| Compound | Symmetry | Theory | Volume of the MLFF-optimized structure without DFT optimization [Å³ per atom] | MLIP formation energy (MLIP-relaxed structure, no DFT relaxation) [eV atom⁻¹] | Energy relative to competing phases from a machine-learning potential, on a geometry optimized with the potential but not with DFT [meV/atom] | measured |
|---|---|---|---|---|---|---|
| tetragonal AgBaOF | P4/nmm | a learned potential, on a structure that the potential relaxed and DFT didn't | 16.83 | -2.186 | 219 | - |
| Ni2ZnAs2 | P63mc | a learned potential, on a structure that the potential relaxed and DFT didn't | 14.52 | -0.264 | 55 | - |
| rhombohedral MnGaO₃ | R3m | a learned potential, on a structure that the potential relaxed and DFT didn't | 10.16 | -2.000 | 160 | - |
| TiNb2O4 | Pbcn | a learned potential, on a structure that the potential relaxed and DFT didn't | 11.23 | -2.528 | 168 | - |
| hexagonal Mg₂AuAl₃ | P6₃/mmc | a learned potential, on a structure that the potential relaxed and DFT didn't | 17.65 | -0.240 | 25 | - |
| hexagonal Hf₂Mn₃Pd | P6₃/mmc | a learned potential, on a structure that the potential relaxed and DFT didn't | 15.21 | -0.295 | 95 | - |
| Lu2TeO6 | P2/c | a learned potential, on a structure that the potential relaxed and DFT didn't | 11.95 | -2.859 | 18 | - |
| orthorhombic BaHf₂O₅ | Cmmm | a learned potential, on a structure that the potential relaxed and DFT didn't | 14.00 | -3.709 | 109 | - |
| rhombohedral AgFeSeO₄ | R3̄ | a learned potential, on a structure that the potential relaxed and DFT didn't | 15.56 | -0.952 | 142 | - |
| MgB2C2 | Pnnm | a learned potential, on a structure that the potential relaxed and DFT didn't | 9.10 | -0.235 | -133 | - |
| rhombohedral Si₂O₃NH | R3m | a learned potential, on a structure that the potential relaxed and DFT didn't | 15.33 | -2.295 | 26 | - |
| orthorhombic WCo₂B | Pnma | a learned potential, on a structure that the potential relaxed and DFT didn't | 10.16 | -0.203 | 81 | - |
| RhAs | Pnma | a learned potential, on a structure that the potential relaxed and DFT didn't | 15.28 | -0.538 | 3 | volume 15.09 Å³/atom (diffraction) |
| VNiSi | P-62m | a learned potential, on a structure that the potential relaxed and DFT didn't | 12.11 | -0.540 | 38 | - |
| monoclinic AuSbTe₃ | C2/m | a learned potential, on a structure that the potential relaxed and DFT didn't | 27.18 | -0.032 | 49 | - |
| triclinic ScTe₂ | P1̄ | a learned potential, on a structure that the potential relaxed and DFT didn't | 29.54 | -1.072 | 106 | - |
| La2HfO5 | P21/c | a learned potential, on a structure that the potential relaxed and DFT didn't | 13.91 | -3.864 | 18 | - |
| tetragonal LaYC₂ | I4/mmm | a learned potential, on a structure that the potential relaxed and DFT didn't | 19.21 | -0.111 | 253 | - |
| orthorhombic NiPd₄Se | Cmmm | a learned potential, on a structure that the potential relaxed and DFT didn't | 15.13 | -0.098 | 76 | - |
| ScSi | Cmcm | a learned potential, on a structure that the potential relaxed and DFT didn't | 17.85 | -0.783 | 38 | - |
| tetragonal NiAlTe₂ | I4̄2d | a learned potential, on a structure that the potential relaxed and DFT didn't | 26.19 | -0.335 | 135 | - |
| monoclinic CsCeBCO₆ | Cc | a learned potential, on a structure that the potential relaxed and DFT didn't | 14.11 | -2.602 | 51 | - |
| NaSnSe | P-3m1 | a learned potential, on a structure that the potential relaxed and DFT didn't | 30.95 | -0.733 | 90 | - |
| trigonal Li₄NiCuN₂ | P3̄m1 | a learned potential, on a structure that the potential relaxed and DFT didn't | 10.66 | -0.315 | 42 | - |
| monoclinic Sm₂Cu₃O₆ | C2/m | a learned potential, on a structure that the potential relaxed and DFT didn't | 11.87 | -2.118 | 39 | - |
| Cu3VS3 | P1 | a learned potential, on a structure that the potential relaxed and DFT didn't | 15.96 | -0.498 | 99 | - |